Task: estimate the LDA result for WGeSi (Cm) (+1% uniaxial strain along [010]).
Answer: a-axis length 12.12 angstrom, cell length b 4.623 angstrom, lattice parameter c 4.576 angstrom, crystallographic density Dx 11.26 g/cm^3, average nearest-neighbor distance 2.589 angstrom and min. W–1NN distance 2.547 angstrom

Q: What does PBE+D3(BJ) give for NbWSe4 (C2/m)?
A: The a-axis length is 25.85 angstrom, the cell length b is 3.352 angstrom, the lattice parameter c is 5.803 angstrom, the crystallographic density Dx is 8.031 g/cm^3, the average nearest-neighbor distance is 2.547 angstrom and the conventional unit-cell parameter β is 102.9 degrees.

Q: What does PBE+U give for NaFeMnO4 (Imma)?
A: The a-axis length is 6.016 angstrom, the cell length b is 6.173 angstrom and the lattice parameter c is 8.743 angstrom.

Task: estimate the PBE result for ZnSiN2 (P3m1) (biaxially strained by +1.5% in the (0001) plane).
Answer: a-axis length 3.119 angstrom, lattice parameter c 5.238 angstrom, crystallographic density Dx 4.572 g/cm^3, average nearest-neighbor distance 1.802 angstrom, min. Zn–1NN distance 1.969 angstrom and distance from Zn to its farthest first-shell neighbor 2.130 angstrom

Task: estimate the PBEsol result for Pt2Ni2SiGe3 (Pm) (biaxially strained by -1.5% in the (001) plane).
Answer: a-axis length 5.365 angstrom, cell length b 3.498 angstrom, lattice parameter c 6.046 angstrom, crystallographic density Dx 11.03 g/cm^3, average nearest-neighbor distance 2.357 angstrom and min. Ge–1NN distance 2.305 angstrom

When unstrained PtS2 (CdI2 type, P-3m1) is measured, a = 3.544, c = 5.029 Å. When unstrained PtS2 (hexagonal, P-3m1) is measured, the density is 7.66 g/cm³ (powder).
Q: What does PBE+D3(BJ) give for PtS2 (P-3m1) (biaxially strained by -0.8% in the (0001) plane)?
A: The a-axis length is 3.555 angstrom, the lattice parameter c is 4.726 angstrom, the crystallographic density Dx is 8.319 g/cm^3, the average nearest-neighbor distance is 2.389 angstrom, the min. Pt–1NN distance is 2.389 angstrom and the distance from Pt to its farthest first-shell neighbor is 2.389 angstrom.

Task: estimate the PBE result for PrCo9P5 (P63/mmc).
Answer: a-axis length 6.668 angstrom and lattice parameter c 9.813 angstrom

Q: What does r2SCAN give for ordered InP0.5As0.5 (P3m1) (biaxially strained by +1% in the (0001) plane)?
A: The a-axis length is 4.290 angstrom, the lattice parameter c is 20.69 angstrom, the crystallographic density Dx is 5.070 g/cm^3, the average nearest-neighbor distance is 2.593 angstrom, the min. In–1NN distance is 2.561 angstrom and the distance from In to its farthest first-shell neighbor is 2.643 angstrom.

When Li2MnF5 (C2/c) is measured, a = 10.016, b = 4.948, c = 7.408 Å (on the paper's own axes).
Task: estimate the PBEsol result for Li2MnF5 (C2/c) (remark: not the ground state).
Answer: a-axis length 9.982 angstrom, cell length b 4.959 angstrom, lattice parameter c 7.399 angstrom, crystallographic density Dx 3.217 g/cm^3, average nearest-neighbor distance 1.875 angstrom and conventional unit-cell parameter β 112.6 degrees

Task: estimate the LDA result for ordered HgS0.5Te0.5 (R3m) (ε_[11-20] = -0.75%, uniaxial).
Answer: a-axis length 4.333 angstrom, lattice parameter c 21.35 angstrom, crystallographic density Dx 8.097 g/cm^3, average nearest-neighbor distance 2.582 angstrom, min. Hg–1NN distance 2.501 angstrom and distance from Hg to its farthest first-shell neighbor 2.775 angstrom

Task: estimate the PBEsol result for ScInAl2N4 (Pm) (biaxially strained by +1% in the (100) plane).
Answer: a-axis length 5.076 angstrom, cell length b 3.324 angstrom, lattice parameter c 5.933 angstrom, crystallographic density Dx 4.474 g/cm^3, average nearest-neighbor distance 1.952 angstrom and min. Sc–1NN distance 2.071 angstrom

Q: What does PBE+U give for Cr2Sb2Ga2O9 (Pbam)?
A: The a-axis length is 8.170 angstrom, the cell length b is 8.257 angstrom and the lattice parameter c is 5.977 angstrom.

Task: estimate the PBEsol result for Li3Co2NiO6 (C2/m) (biaxially strained by +0.8% in the (001) plane).
Answer: a-axis length 12.58 angstrom, cell length b 2.831 angstrom, lattice parameter c 5.611 angstrom, crystallographic density Dx 5.003 g/cm^3, average nearest-neighbor distance 1.936 angstrom and min. Li–1NN distance 2.016 angstrom

Measurements on unstrained TaSi2 (C40, P6222) find a density of 9140 kg/m³. Measurements on unstrained TaSi2 (P6222) find a = 4.77, c = 6.55 Å.
Task: estimate the PBEsol result for C40 TaSi2 (P6422) (biaxially strained by -1.5% in the (11-20) plane).
Answer: a-axis length 4.720 angstrom, lattice parameter c 6.457 angstrom, crystallographic density Dx 9.381 g/cm^3, average nearest-neighbor distance 2.534 angstrom, min. Si–1NN distance 2.517 angstrom and distance from Si to its farthest first-shell neighbor 3.316 angstrom

Q: What does PBEsol give for HfGe2SiO8 (Pmmm) (ε_[001] = +0.5%, uniaxial)?
A: The a-axis length is 2.909 angstrom, the cell length b is 6.385 angstrom, the lattice parameter c is 6.421 angstrom, the crystallographic density Dx is 6.680 g/cm^3, the average nearest-neighbor distance is 1.877 angstrom and the min. O–1NN distance is 1.835 angstrom.

Task: estimate the PBEsol result for Cs6AuCuO2 (P-6m2) (biaxially strained by -0.5% in the (0001) plane).
Answer: a-axis length 7.694 angstrom, crystallographic density Dx 5.076 g/cm^3, average nearest-neighbor distance 2.974 angstrom, min. Cs–1NN distance 2.756 angstrom and distance from Cs to its farthest first-shell neighbor 2.756 angstrom